At the r²SCAN level, Sb substituting for Si (site 5 of 5) in Mo2Pt4NiSi5 (space group Pm) (1 in 10) shows an a of 5.503 Å, a cell length b of 3.438 Å, a unit cell dimension c of 9.521 Å, an average distance from the dopant site to its 8 nearest neighbors of 2.704 Å and a relative change in mean atomic volume of 2.370 %. At the GGA-PBE level, a substitutional In impurity at the Sn site in ordered Sn0.25Ge0.25Si0.5O2 (space group Pmmm) (1 out of 4) shows an a of 2.881 Å, a cell length b of 6.320 Å, a unit cell dimension c of 6.404 Å, an average distance from the dopant site to its 6 nearest neighbors of 2.067 Å and a relative change in mean atomic volume of 0.686 %. Experimentally, TiTe2 (P-3m1) has a density of 6.28 g/cm³. According to GGA-PBEsol, TiTe2 (space group Fd-3m) has an a of 10.80 Å, a ρ of 6.399 g/cm³, a mean nearest-neighbour distance of 2.749 Å and a separation of the closest pair of atoms of 2.749 Å. According to GGA-PBEsol, GaAlO3 (space group Cm) has an a of 12.07 Å, a cell length b of 2.981 Å, a unit cell dimension c of 5.720 Å, a ρ of 4.811 g/cm³, a mean nearest-neighbour distance of 1.826 Å and a ∠(a, c) of the conventional cell of 103.8 °. At the GGA-PBEsol level, LiLu4AlSe8 (space group F-43m) shows an a of 11.21 Å. At the GGA-PBE level, a substitutional Cd impurity at the In site in InAlS3 (space group R3c) (1 out of 6) shows an a of 6.363 Å, a unit cell dimension c of 17.05 Å, an average distance from the dopant site to its 6 nearest neighbors of 2.690 Å and a relative change in mean atomic volume of 0.031 %. According to GGA-PBE, a (110) film of Ni2HgSi (about 8 Å thick (on the ordered crystal's own axes)) has an a of 4.035 Å, a cell length b of 6.672 Å, a mean nearest-neighbour distance of 2.435 Å and an out-of-plane distance between the outermost atoms of 6.750 Å. At the GGA-PBEsol level, Be4ReGa (space group F-43m) shows an a of 6.193 Å. At the GGA-PBEsol level, Fe9Co7 (space group Pm-3m) shows an a of 5.602 Å. At the GGA-PBE level, a nanosheet of VPtS2Se2 shows an a of 3.452 Å, a cell length b of 6.166 Å, a mean nearest-neighbour distance of 2.442 Å, an out-of-plane distance between the outermost atoms of 3.027 Å and an average bond length from Pt to its 6 closest atoms of 2.485 Å. According to GGA-PBE, a substitutional Ti impurity at the Hf site in HfZr2N3 (space group Pmmn) (1 out of 4) has an a of 3.217 Å, a cell length b of 4.559 Å, a unit cell dimension c of 9.686 Å, an average distance from the dopant site to its 6 nearest neighbors of 2.250 Å and a relative change in mean atomic volume of -1.187 %. According to GGA-PBEsol, ordered CsPbCl1.5I0.5Br (space group Pmm2) has an a of 5.577 Å, a cell length b of 6.084 Å, a unit cell dimension c of 11.59 Å, a ρ of 4.533 g/cm³, a mean nearest-neighbour distance of 3.060 Å and an average bond length from Cs to its 10 closest atoms of 4.018 Å. In experiments on GaAs (P63mc), a = 3.989, c = 6.564 Å (powder). In experiments on GaAs (F-43m), the density is 5.32 g/cm³ (semi-insulating). According to GGA-PBE, wurtzite GaAs has an a of 4.049 Å, a unit cell dimension c of 6.672 Å, a ρ of 5.070 g/cm³, a mean nearest-neighbour distance of 2.484 Å and an average bond length from Ga to its 4 closest atoms of 2.487 Å. According to GGA-PBE, Mg substituting for Cu in stannite Cu2MnSnS4 (space group I-42m) (12.5% Mg) has an a of 5.548 Å, a unit cell dimension c of 10.95 Å, an average distance from the dopant site to its 4 nearest neighbors of 2.457 Å and a relative change in mean atomic volume of 1.843 %. According to GGA-PBEsol, a substitutional Mg impurity at the Ti site in TiPtNiAl3 (space group Amm2) (doped with 25% magnesium) has an a of 3.640 Å, a cell length b of 3.934 Å, a unit cell dimension c of 11.76 Å, an average distance from the dopant site to its 12 nearest neighbors of 2.747 Å and a relative change in mean atomic volume of 0.655 %. At the GGA-PBE level, a substitutional Se impurity at the I site in Ba2OI2 (space group Ibam) (doped with 12.5% selenium) shows an a of 7.720 Å, a cell length b of 13.89 Å, a unit cell dimension c of 6.821 Å, an average distance from the dopant site to its 10 nearest neighbors of 3.799 Å and a relative change in mean atomic volume of -1.564 %.